* orthorhombic Cd₃S₂Se (space group Cmc2₁, No. 36): DFT (PBEsol) atomic volume 25.8 Å3/atom
* tetragonal Mg₂O₅Zn₃ (space group I4/mmm, No. 139), +1% biaxial strain in the (001) plane: HSE06+BSE refractive index at λ = 589 nm from the Bethe–Salpeter equation 2.032
* TaCuRhZn (space group I-4m2): SevenNet-l3i5 (machine-learned potential) atomic volume 14.4 Å3/atom
* tetragonal AlBrO₄Sb₂ (space group P4/mmm, No. 123): MACE-MPA-0 (machine-learned potential) minimum optical phonon frequency ω_min at the Γ point (imaginary modes negative) -117.4 cm^-1
* Rh3NiAl2 (space group P4/mmm): hybrid DFT (HSE06) net spin moment 0.32 μB per atom
* Ca3Sb2S4Te2 (space group R-3m): DFT (LDA) calculated band gap Eg 0.96 eV
* C49-Si₂Ti, +1.5% uniaxial strain along [001]: rMS-RPBEl calculated band gap Eg 0.00 eV [observed: unstrained Si2Ti (C49, Cmcm): band gap 0 eV (metallic, no gap)]
* La2Ag3NiAl2 (space group P3m1): DFT (PBEsol) atomic volume 21.1 Å3/atom
* Ti2SnS5Se (space group P3m1), on the lattice of Hf2SnS5Se: HSE06+D3(BJ) calculated Eg (direct) 0.823 eV
* SrAuZn2Ga (space group I4mm): PBEsol+D3 calculated band gap Eg 0.00 eV
* TiSSe (space group P63mc): r2SCAN+D3(BJ) minimum optical phonon frequency ω_min at the Γ point (imaginary modes negative) 26.52 cm^-1
* tetragonal Ga₂OY₄ (space group I4/mmm, No. 139): MACE-MPA-0 (machine-learned potential) minimum optical phonon frequency ω_min at the Γ point (imaginary modes negative) 70.69 cm^-1
* rhombohedral AsBi₃Ga₃In (space group R3m, No. 160): PET-OMAD-S (machine-learned potential) atomic volume 30.8 Å3/atom
* rhombohedral Mg₂SSe (space group R-3m, No. 166), -0.5% biaxial strain in the (0001) plane: DFT (PBEsol) E_strain 0.472 meV/atom, average in-plane normal stress (+ tensile, − compressive) -0.778 GPa
* trigonal Be₃CdTe₆Zn₂ (space group P3m1, No. 156): evGW0@PBEsol calculated band gap Eg 2.10 eV
* La2ZrTaGe2 (space group Immm), on the lattice of La2HfZrGe2: DFT (r2SCAN) minimum optical phonon frequency ω_min at the Γ point (imaginary modes negative) 64.90 cm^-1
* hexagonal AlHfNi₆ (space group P-6m2, No. 187): DFT (PBEsol) (remark: without LO-TO splitting) highest phonon wavenumber at q = 0 (without LO–TO splitting) 309 cm^-1
* rhombohedral C₂InKO₆ (space group R-3, No. 148): SevenNet-0 (machine-learned potential) E_form -1.66 eV atom⁻¹
* LuAlNb2O8 (space group Cm): hybrid DFT (HSE06) calculated band gap Eg 4.77 eV
* Ga2AlN3 (space group P-3m1): DFT (PBEsol) Hill-averaged shear modulus GH 169.6 GPa, VRH-averaged elastic modulus E 412.7 GPa, C11 521.8 GPa, C12 126.2 GPa, C13 81.67 GPa
* hexagonal BiSbSc₂ (space group P6₃/mmc, No. 194), +1% biaxial strain in the (0001) plane: DFT (r2SCAN) atomic volume 26.8 Å3/atom
* anatase O₂Ti, +1% uniaxial strain along [110]: DFT (LDA) calculated Eg (direct) 2.316 eV [observed: unstrained O2Ti (anatase, I41/amd): smallest direct gap 3.98 eV (experiment quoted from earlier work)]
* monoclinic As₂In₂K₂O (space group C2/m, No. 12): SevenNet-l3i5+D3(BJ) (machine-learned potential) Debye temperature from elastic constants 190.6 K
* Ba2MgO2Cl2 (space group C2/m): DFT (PBEsol) minimum optical phonon frequency ω_min at the Γ point (imaginary modes negative) 36.71 cm^-1, ε∞ (isotropic average) 3.561, long-wavelength refractive index n∞ averaged over polarisation directions 1.887